## Hf3NbC4 (P4/mmm)
HSE06 results
DOS within ~0.2 eV of EF: 0.212 states/eV per atom

## In5NP3As (R3m)
LDA results
average volume per atom: 23.4 Å^3/atom

## Mg2Si (Fm-3m), +2% biaxial strain in the (111) plane, other dimensions held
TM results
remark: doubtful: the gap is so narrow that the bands may be crossed or inverted
calculated band gap: 0.07 eV
measured: unstrained Mg2Si (Fm-3m): band gap 0.77 eV (extrapolated to 0 K)

## MgCaTe2 (P4/mmm)
vdW-DF3-opt1 results
isotropic shear modulus μ (Hill approximation): 28.30 GPa
polycrystalline Young's modulus (Hill): 70.16 GPa
c11: 81.65 GPa
c12: 34.00 GPa
c13: 19.11 GPa

## Cu2TeBr6 (R-3), [1-100] axis strained uniaxially by +2.4%
rVV10 results
lowest optical-branch frequency at the BZ center (negative for an imaginary mode): 41.60 cm^-1

## Ni2Si3 (P6_3/mmc)
OFR2 results
E_f: -0.40 eV/atom

## MgSnS2 (R-3m), 2 GPa
HSE06 results
calculated Eg (direct): 0.921 eV

## LaYTl2Te2S2 (P2/m)
PBEsol results
CBM effective mass: 0.82 m0

## MgSb2F12 (P-1)
HSE06+D3(BJ) results
average volume per atom: 13.4 Å^3/atom

## TiNb4CN4 (P3m1)
PBEsol results
lowest optical-branch frequency at the BZ center (negative for an imaginary mode): 96.17 cm^-1
phonon-limited basal-plane resistivity at 300 K: 22.74 μΩ-cm
c-axis ρe-ph at 300 K: 299.6 μΩ-cm
electron-phonon coupling strength λ: 0.345
electronic mean free path at T = 300 K: 5.424 nm

## In3AsO4 (P63)
r2SCAN results
static dielectric constant: 15.9

## Ca2La4Ge2ON (I4/mmm)
PBEsol results
average volume per atom: 23.1 Å^3/atom

## ScAlN2 (R3m), 4 GPa
HSE06 results
calculated Eg (direct): 4.405 eV

## CaAu5 (F-43m), in the unit cell of SrAu5
PBEsol results
remark: doubtful
DOS within ~0.2 eV of EF: 0.329 states/eV per atom

## RuSi (Pnma)
WC results
DOS within ~0.2 eV of EF: 0.679 states/eV per atom

## RhNiZn2 (P4/mmm)
HSE06 results
remark: without LO-TO splitting
ω_max(Γ): 268 cm^-1

## InAlN2 (P3m1)
PBEsol on HSE06 bands with spin–orbit coupling results
mobility of holes parallel to the basal plane at T = 300 K: 47.29 cm2/V·s
μh along c at 300 K: 16.65 cm2/V·s
in-plane averaged hole mobility μh (strained plane, T = 300 K): 31.97 cm2/V·s
mobility of holes along the normal to the strained plane at T = 300 K: 47.29 cm2/V·s

## ScAlGa (Cmcm), in the unit cell of ScAlSi
r2SCAN results
electron-phonon coupling strength λ: 0.339
electronic mean free path at T = 300 K: 7.309 nm

## Na2Ga2OSe3 (C2), [010] axis strained uniaxially by +1%
PBEsol results
static dielectric constant: 11.5

## InMnVCl6 (P312)
PBEsol results
remark: without LO-TO splitting
ω_max(Γ): 297 cm^-1

## MgSnZn2Te4 (C2/m)
LDA results
remark: doubtful: it includes the strain energy of another functional's geometry
E_f: -0.32 eV/atom

## Mg2Rh (I4/mcm)
HSE06 results
remark: doubtful: it includes the strain energy of another functional's geometry
E_f: -0.50 eV/atom

## beta-PbO2 (P4_2/mnm), [100] axis strained uniaxially by -0.75%
LDA results
average volume per atom: 14.1 Å^3/atom
measured: unstrained PbO2 (P42/mnm): volume 13.88 Å³/atom (diffraction)

## Zn5S3TeSe (P1)
r2SCAN results
static dielectric constant: 9.4